1. AlB2-type lutetium diboride: DFT (PBEsol) average volume per atom 10.9 Å^3/atom [experiment: volume = 11.26 Å³/atom (diffraction)]
2. ordered AgBr<sub>0.25</sub>Cl<sub>0.75</sub> (#221): GFN1-xTB (tight binding) average volume per atom 22.6 Å^3/atom